DFT results

Compound & Space group & System & experiment & Functional & Remark & Result \\
\hline
MgSb2C2 & P-3m1, No. 164 & - & - & DFT-PBEsol & doubtful: it relaxed to a cell whose proportions differ from the given one's by over 8%; without LO-TO splitting & highest optical phonon frequency at Γ 587 cm-1 \\
manganese monotelluride & F-43m, No. 216 & on the lattice of MgTe & unstrained MnTe (NiAs type, P63/mmc): ordered moment 5 μB (for Mn) & optB88-vdW & - & largest atomic spin magnetic moment 4.347 μ_B \\
CoCu2Pd2 & P3m1, No. 156 & at 16 GPa & - & r2SCAN+rVV10 & - & volume 12.9 Å3/atom \\
Rh3Al5 & P-6m2 & - & - & hybrid DFT (HSE06) & without LO-TO splitting & highest optical phonon frequency at Γ 368 cm-1 \\
CaLaGaSi & Amm2 & - & - & optB86b-vdW & - & formation energy per atom -0.65 eV atom⁻¹ \\
HfNiPb & F-43m & - & - & DFT-PBEsol & doubtful: the gap is so narrow that the bands may be inverted & average electron effective mass 0.49 m_0 \\
ScInS2 & P6_3/mmc, No. 194 & -4.5% biaxial strain in the (0001) plane, other dimensions held & - & PBEsol+D3(BJ)-ATM & without LO-TO splitting & highest optical phonon frequency at Γ 406 cm-1 \\
tetradymite-type Sb2SeTe2 & - & - & band gap 0.34 eV (296 K, optical transmission) & HSE12s & - & theoretical minimum direct energy gap 0.303 eV \\
Sc3Bi2 & R-3m, No. 166 & - & - & DFT-PBEsol & - & volume 26.1 Å3/atom \\
TiCd2Sn & P4/mmm & on the lattice of TiAu2Sn & - & hybrid DFT (HSE06) & - & theoretical VBM–CBM gap 0.00 eV \\
HfSnSe4 & P-3m1, No. 164 & 1 + 1 superlattice & - & r2SCAN+D3(BJ) & doubtful: two programs disagree under rVV10 & direction-averaged lattice contribution to the thermal conductivity at 300 K 7.295 W/mK; phonon thermal conductivity along the c-axis at 300 K 1.282 W/mK; isotopically pure lattice thermal conductivity κ_pure at 300 K, averaged over x, y and z 7.426 W/mK \\
Ba2SrO3 & P-3m1 & - & - & rigid-ion Morse (force field) & - & Hill-averaged shear modulus G_H 32.43 GPa; VRH-averaged elastic modulus E 82.97 GPa; second-order elastic constant C11 102.3 GPa; second-order elastic constant C12 35.48 GPa; second-order elastic constant C13 49.22 GPa; second-order elastic constant C33 91.32 GPa \\